Simulation summary

Q: What does DFT-PBEsol give for ScFe2CrN (P4/mmm)?
A: The lattice constant a is 3.790 Å, the lattice constant c is 3.836 Å, the density is 6.712 g/cm³ and the mean distance to the nearest neighbour is 2.056 Å.

Task: estimate the DFT-r2SCAN result for In3Ga2As4Sb (R3m) (-1% biaxial strain in the (0001) plane).
Answer: lattice constant a 4.217 Å, lattice constant c 52.74 Å, density 5.551 g/cm³, mean distance to the nearest neighbour 2.549 Å, shortest distance from As to its first shell of neighbours 2.452 Å and longest distance from As to its first shell of neighbours 2.648 Å

Q: What does DFT-HSE06 give for cubic SnTe?
A: The lattice constant a is 6.354 Å, the density is 6.376 g/cm³, the mean distance to the nearest neighbour is 3.177 Å and the mean distance from Sn to its 6 nearest neighbours is 3.177 Å.
As measured, it has a = 6.313 Å (fcc, 298 K) and a density of 6.4 g/cm³ (rock salt, 300 K).

Task: estimate the DFT-r2SCAN result for Al3Ga2P4As (Imm2) ((010)-plane biaxial strain: +2.4%).
Answer: lattice constant a 3.989 Å, lattice constant b 3.850 Å, lattice constant c 28.18 Å, density 3.217 g/cm³, mean distance to the nearest neighbour 2.397 Å and shortest distance from As to its first shell of neighbours 2.449 Å

Q: What does DFT-HSE06 give for Bi2O3 (R-3c)?
A: The lattice constant a is 6.368 Å, the lattice constant c is 13.90 Å, the density is 9.508 g/cm³ and the mean distance to the nearest neighbour is 2.228 Å.
When Bi2O3 (α (bismite), P21/c) is measured, the density is 9.371 g/cm³ (298 K, X-ray density).

Task: estimate the DFT-PBEsol result for Sn2AlAg3Sr6 (C2) (+2% uniaxial deformation along [001]).
Answer: lattice constant a 10.62 Å, lattice constant b 11.88 Å, lattice constant c 6.631 Å, density 4.790 g/cm³, mean distance to the nearest neighbour 3.031 Å and shortest distance from Ag to its first shell of neighbours 2.682 Å

Q: What does DFT-r2SCAN give for Al3PtRhRu (Amm2)?
A: The lattice constant a is 3.084 Å, the lattice constant b is 4.178 Å, the lattice constant c is 12.56 Å, the density is 9.847 g/cm³, the mean distance to the nearest neighbour is 2.575 Å and the shortest distance from Rh to its first shell of neighbours is 2.582 Å.

Q: What does DFT-r2SCAN give for InMoO4 (Cmmm)?
A: The lattice constant a is 6.650 Å, the lattice constant b is 6.785 Å, the lattice constant c is 3.201 Å, the density is 6.319 g/cm³ and the mean distance to the nearest neighbour is 1.978 Å.

Q: What does r2SCAN+D3(BJ) give for LiH2N (P-42_1m)?
A: The lattice constant a is 3.547 Å, the density is 1.341 g/cm³ and the mean distance to the nearest neighbour is 1.282 Å.
When LiH2N (I-4) is measured, the density is 1.18 g/cm³ (298 K).

Task: estimate the DFT-r2SCAN result for VTa2TiC3 (R3m).
Answer: lattice constant a 3.070 Å, lattice constant c 29.71 Å, density 10.21 g/cm³ and mean distance to the nearest neighbour 2.126 Å

Task: estimate the DFT-r2SCAN result for HgNa3F6 (R3).
Answer: lattice constant a 5.732 Å, lattice constant c 15.04 Å, density 4.465 g/cm³ and mean distance to the nearest neighbour 2.207 Å

Task: estimate the DFT-r2SCAN result for Al2CuPd (Fm-3m).
Answer: lattice constant a 6.014 Å, density 6.837 g/cm³ and mean distance to the nearest neighbour 2.604 Å

Q: What does DFT-r2SCAN give for CuAgO2 (Pmmm) (remark: doubtful: two programs disagree under PBEsol)?
A: The lattice constant a is 2.821 Å.

Task: estimate the DFT-r2SCAN result for BiBa2SbO6 (R-3) ((0001)-plane biaxial strain: +2%).
Answer: lattice constant a 6.202 Å, lattice constant c 14.48 Å, density 7.246 g/cm³, mean distance to the nearest neighbour 2.206 Å and strain normal to the (0001) plane -1.726 %
In experiments on unstrained BiBa2SbO6 (R-3), a = 6.057, c = 14.781 Å (diffraction).

Q: What does r2SCAN+rVV10 give for VF4 (P2_1/c)?
A: The lattice constant a is 5.207 Å, the lattice constant b is 4.909 Å, the lattice constant c is 5.315 Å, the density is 3.515 g/cm³, the mean distance to the nearest neighbour is 1.806 Å and the β of the conventional cell is 118.0 °.
Experiment gives it a density of 3.15 g/cm³ (293 K, pyknometry).

Q: What does DFT-HSE06 give for HgMgSe2 (Pmc21) (+3.6% biaxial strain in the (001) plane)?
A: The lattice constant a is 4.464 Å, the lattice constant b is 7.655 Å, the lattice constant c is 6.799 Å, the density is 5.472 g/cm³, the mean distance to the nearest neighbour is 2.627 Å and the shortest distance from Hg to its first shell of neighbours is 2.688 Å.